1. ZnIn2GeP4 (space group I-42m): r2SCAN V/N 22.7 Å³/atom
2. chalcopyrite copper aluminum disulfide (space group I-42d): BEEF-vdW V/N 19.1 Å³/atom [observed: volume 18.57 Å³/atom (diffraction)]